Computed values

compound, symmetry, method, result, measured
FeLaNi2, #194, r2SCAN, field gradient Vzz (Ni) 5.34 ×10²¹ V/m²; field gradient's asymmetry (Ni) 0.00; quadrupole coupling size (Ni) 20.9 MHz; highest NQR line (Ni) 10.5 MHz, -
CuPdSn2Sr, #119, r2SCAN, nearest neighbours (Cu–Sn) 2.63 Å; nearest neighbours (Pd–Sn) 2.63 Å; nearest neighbours (Sr–Pd) 3.57 Å, -
CaSi2 (calcium disilicide), #212, r2SCAN, volume 21.4 Å³/atom, CaSi2 (P-3m1): volume 22.25 Å³/atom (diffraction)
C6H6AgClO4, #63, r2SCAN, r2SCAN gap without the coupling 3.48 eV, -
Ga2RhZr2, #127, r2SCAN, interband ε2 (0.5 eV) 34; interband ε2 (0.75 eV) 30; interband ε2 (1 eV) 28; interband ε2 (1.25 eV) 28; interband ε2 (1.5 eV) 21; interband ε2 (2 eV) 21, -
Pd3Si, #82, r2SCAN, plasma frequency 3.66 eV; rms Fermi velocity 4.18 ×10⁵ m/s; resistivity times mean free path 16.6 ×10⁻¹⁶ Ω m²; lowest plasma frequency 3.53 eV; highest plasma frequency 3.91 eV; resistivity times mean free path along best axis 14.6 ×10⁻¹⁶ Ω m², -
FeGe4P4, P1, r2SCAN, electron mass (at 20° from the normal to the ac plane) 0.35 m_e; electron mass (at 22° from [11−1]) 0.41 m_e; electron mass (at 15° from [101]) 0.95 m_e, -
Th7Co3, P63mc, r2SCAN, field gradient Vzz (Co) 4.39 ×10²¹ V/m²; field gradient's asymmetry (Co) 0.91; quadrupole coupling size (Co) 44.6 MHz; highest NQR line (Co) 8.70 MHz, -